DFT results

Ge1 Pt1 Sr1 (Pnma); r2SCAN meta-GGA; volume: 21.6 Å³ per atom
Ba1 I8 Pb3 (R-3m); r²SCAN+rVV10; volume: 44.5 Å³ per atom
Ni2MnAl (Fm-3m); DFT (PBE); volume: 12.1 Å³ per atom
Al15 Ta2 Ti3 (I4/mmm); DFT (PBE); volume: 15.9 Å³ per atom
CrRu (Pm-3m); r2SCAN meta-GGA; volume: 13.4 Å³ per atom
Ca(OH)2·H2O (Pmc21); r²SCAN+D3; volume: 8.2 Å³ per atom
Pt4 Sb1 Te7 (P3m1); optB86b-vdW; volume: 24.9 Å³ per atom
Si2 Te1 (Cmcm); rev-vdW-DF2; volume: 25.8 Å³ per atom
La3 P5 Ti1 (P63/mcm); r2SCAN meta-GGA; volume: 21.5 Å³ per atom
Cs6PI3 (R-3c); r²SCAN+rVV10; volume: 52.7 Å³ per atom
Mn2O3 (C2/c); r2SCAN meta-GGA; volume: 10.2 Å³ per atom; vs measured: Mn2O3 (Ia-3): volume 10.48 Å³/atom (diffraction)
N2 O1 U2 Yb1 (I4/mmm); r2SCAN meta-GGA; volume: 14.4 Å³ per atom
B1 Hg1 O2 (Cmce); r²SCAN+rVV10; volume: 13.0 Å³ per atom
Se4 Si1 Tl2 Zn1 (I-42m); HSEsol; volume: 25.1 Å³ per atom
Ba2CoSi2O7 (P-421m); r2SCAN meta-GGA; volume: 15.3 Å³ per atom; vs measured: volume 14.85 Å³/atom (293 K, diffraction)
Mn2 O6 Ti1 V1 (Pc); r2SCAN meta-GGA; volume: 10.0 Å³ per atom
AgHgOBr (P21/c); r²SCAN+rVV10; volume: 21.3 Å³ per atom
12R-BaFeO3; r²SCAN+U; volume: 13.1 Å³ per atom; vs measured: BaFeO3 (R3m): volume 13.08 Å³/atom (293 K, diffraction)
NaCl-type praseodymium nitride; DFT (PBE); volume: 17.8 Å³ per atom; vs measured: volume 16.93 Å³/atom (diffraction)
Cd1 Pb2 Sr3 (P-3m1); DFT (PBE); volume: 34.6 Å³ per atom
Na1 Nb1 Se2 (P63/mmc); r²SCAN+rVV10; volume: 20.1 Å³ per atom; vs measured: volume 20.10 Å³/atom (diffraction)
H1 Mg1 Ni3 (Pm-3m); r2SCAN meta-GGA; volume: 9.7 Å³ per atom
Au2 Ga2 Na1 (Pmmn), no spin; r2SCAN meta-GGA; volume: 20.0 Å³ per atom
Cu1 Mg4 Ni2 O8 (P-1); r2SCAN meta-GGA; volume: 9.7 Å³ per atom
Ni1 O6 Ra2 Te1 (Fm-3m); r2SCAN meta-GGA; volume: 14.0 Å³ per atom
Ba2LuNbO6 (I4/m); r²SCANh; volume: 14.7 Å³ per atom
K4 Mg1 Si2 Zn1 (C2/m); r2SCAN meta-GGA; volume: 32.3 Å³ per atom
Ba2ZnSi3 (P6/mmm); r2SCAN meta-GGA; volume: 25.8 Å³ per atom
YCoIn5 (P4/mmm); r2SCAN meta-GGA; volume: 22.0 Å³ per atom
Cu1 Na1 O6 Pd2 (Cmmm); r2SCAN meta-GGA; volume: 10.9 Å³ per atom
SrSeO3 (Pnma); DFT (PBE); volume: 17.3 Å³ per atom; vs measured: SrSeO3 (P21/m): volume 15.29 Å³/atom (295 K, diffraction)
SrMoO4 (strontium molybdate) (I222); r2SCAN meta-GGA; volume: 15.0 Å³ per atom; vs measured: SrMoO4 (I41/a): volume 14.55 Å³/atom (diffraction)